Simulation summary

Formula, Space group, Case, experimental value, Method, Remark, Result
Ta₄Rh₅, -, "(100)-oriented film, ≈8-Å-thick layer, film plane {110} in the underlying cubic frame, outermost Rh exchanged for Ru", -, DFT-PBEsol, -, density of electronic states g(E) within roughly 0.2 eV on either side of the Fermi level 0.865 states/eV per atom
LaCu2GaGe, P4/nmm, -, -, DFT-r2SCAN, -, lattice constant a 4.217 Å; cell length c 10.18 Å
AuAg₄Al, Cmmm, -, -, DFT-PBEsol, without LO-TO splitting, highest phonon wavenumber at q = 0 (without LO–TO splitting) 202 cm^-1
LiMnPO₄, Cmcm, "neutral vacancy on the phosphorus sublattice (VP), 28-atom supercell, referenced to the pure elements", -, vdW-DF2, not the ground state; doubtful: it includes the strain energy of another functional's geometry, defect formation enthalpy ΔHf 5.2 eV
Ag₂PdSn, P6̄m2, "indium replacing palladium (InPd), 1 out of 9", -, DFT-r2SCAN, doubtful, ΔE_sub -1.1 eV
Ta2O5, Cmmm, "Re substituting for Ta, 1 in 8", -, SCAN+rVV10, "doubtful: the moment doesn't fit the electron count, so bands are partly filled on this k-mesh", total magnetization of the cell 1.333 μ_B; maximum atom-resolved spin moment 1.032 μ_B
InGa₃Al₂N₆, C2, "silicon replacing nitrogen (SiN) (site 1 of 3), 1 out of 18", -, DFT-HSE06, -, calculated HOMO-LUMO energy gap ΔEHL 1.062 eV; total magnetization of the cell 1 μ_B; maximum atom-resolved spin moment 0.218 μ_B
BaAgBiSe₃, P2₁/m, -, -, DFT-r2SCAN, -, average volume per atom 29 Å3/atom
spinel Mg₂VO₄, -, "gold replacing magnesium (Au_{Mg}), 1 out of 8", -, DFT-PBEsol, -, density of electronic states g(E) within roughly 0.4 eV on either side of the Fermi level 0.339 states/eV per atom; spin polarization P close to the Fermi level 91.41 %; total magnetization of the cell 3 μ_B; maximum atom-resolved spin moment 0.593 μ_B
ReSTe, P1̄, "2D sheet, 2 monolayers", -, rVV10, -, calculated minimum direct band gap 0.878 eV
FrAsSe₃, P2₁, "(100)-oriented surface, t_film = 4.9 Å", -, DFT-r2SCAN, -, ionisation energy 4.5 eV
Hf5Ti3C8, P1, "neutral Ti-on-Hf antisite (site 3 of 5), 48-atom cell, from the pure elements", -, r2SCAN+SOC, doubtful: it includes the strain energy of another functional's geometry, defect formation enthalpy ΔHf 0.4 eV
CaCu₃S₃, R3̄, "lead replacing calcium (PbCa), 1 out of 4", -, TASK, -, density of electronic states g(E) within roughly 0.4 eV on either side of the Fermi level 0.601 states/eV per atom
Mg3ZrPt2, Pmc21, "neutral C interstitial, 24-atom cell", -, DFT-PBEsol, -, density of electronic states g(E) within roughly 0.4 eV on either side of the Fermi level 0.422 states/eV per atom
CaLaCo₄Ge₄, P4/mmm, "zirconium replacing lanthanum (ZrLa), 1 out of 4", -, DFT-r2SCAN, -, density of electronic states g(E) within roughly 0.4 eV on either side of the Fermi level 0.605 states/eV per atom
Sr₂CoPtO₆, I4/m, -, -, DFT-PBEsol, without LO-TO splitting, highest phonon wavenumber at q = 0 (without LO–TO splitting) 648 cm^-1
Mg₂Tl, P6̄2m, "(101̄0)-oriented surface, t_film = 21.1 Å", -, DFT-r2SCAN, -, electron work function 3.9 eV
Nb₃Cu, P4/nmm, -, -, r2SCAN+SOC, -, density of electronic states g(E) within roughly 0.4 eV on either side of the Fermi level 0.839 states/eV per atom
Au₂Cu₃Al₂, C2/m, -, -, DFT-HSE06, -, density of electronic states g(E) within roughly 0.2 eV on either side of the Fermi level 0.212 states/eV per atom
Ga2AsBi, I-42d, -, -, PBEsol+D3(BJ), -, G_Hill 30.64 GPa; modulus of elasticity (Hill average) 78.52 GPa; elastic constant C11 88.43 GPa; elastic constant C12 45.06 GPa; elastic constant C13 46.35 GPa
WTiSi₃C₅, P3m1, "boron replacing carbon (BC) (next to 1 Si and 3 Ti), 1 out of 20", -, DFT-PBEsol, "doubtful: the cells may differ in a second way, such as a distortion that only some of them made, so their differences needn't come from the stated change", density of electronic states g(E) within roughly 0.4 eV on either side of the Fermi level 0.259 states/eV per atom
Co₂ZrGe₂, Fmmm, -, -, PET-OMat-S (machine-learned potential), -, average volume per atom 15 Å3/atom
YNi₂B₂C, I4/mmm, -, -, DFT-PBEsol, -, density of electronic states g(E) within roughly 0.4 eV on either side of the Fermi level 0.407 states/eV per atom
Zr₃B₄, Immm, "(100)-oriented surface, t_film = 8.0 Å", -, DFT-HSE06, -, calculated band gap Eg 0.0 eV
BaCrP₂O₇, P1̄, -, volume = 13.11 Å³/atom (diffraction), DFT-PBEsol, -, average volume per atom 13 Å3/atom
wolframite-type ScTaO₄, P2/c, "hafnium replacing tantalum (HfTa), 25% Hf doping", -, DFT-PBEsol, -, total magnetization of the cell 0.996 μ_B; maximum atom-resolved spin moment 0.120 μ_B
LiO, C2/m, -, "LiO (P63/mmc): optical gap = 3.0 eV (powder, 295 K, UV/Vis diffuse reflectance)", DFT-HSE06, -, calculated band gap Eg 5.0 eV
Mg₇Pt₂Au₂, Imm2, -, -, vdW-DF3-opt2, -, density of electronic states g(E) within roughly 0.4 eV on either side of the Fermi level 0.324 states/eV per atom
Ru₂Co₃, -, "(001)-oriented film, ≈13-Å-thick layer, film plane {110} in the underlying cubic frame, outermost Ru exchanged for Cu", -, vdW-DF-C09, -, density of electronic states g(E) within roughly 0.2 eV on either side of the Fermi level 1.268 states/eV per atom; spin polarization P close to the Fermi level -45.42 %; maximum atom-resolved spin moment 1.622 μ_B
Sr₂PtZn, P2₁/m, -, -, r2SCAN+SOC, doubtful: it includes the strain energy of another functional's geometry, formation energy per atom -0.6 eV per atom
LaAuS₂, C2/m, "(010)-oriented surface, t_film = 9.2 Å", -, DFT-r2SCAN, -, nearest-neighbor distance averaged over all atoms 2.419 Å; slab thickness d between the centres of the outermost atoms 7.047 Å; smallest interatomic separation 2.283 Å
K₂H₂AlOF₅, Cmcm, "indium replacing aluminum (InAl), 1 out of 4", -, DFT (LDA), doubtful: it includes the strain energy of another functional's geometry, ΔE_sub 5.1 eV